Calculated properties

B2 AgMg [Pm-3m]
functional: r²SCAN+D3(BJ)
volume per atom: 17.6 Å³ per atom
measured: volume 18.16 Å³/atom (diffraction)